Calculated properties

| Compound | System | Functional | Remark | ω_max(Γ) [1/cm] | experiment |
|---|---|---|---|---|---|
| black P | +3% shear strain between [100] and [001] | LDA | without LO-TO splitting | 467 | unstrained P (orthorhombic A17 black phosphorus, Cmce): highest zone-centre phonon 467 cm⁻¹ (Raman) |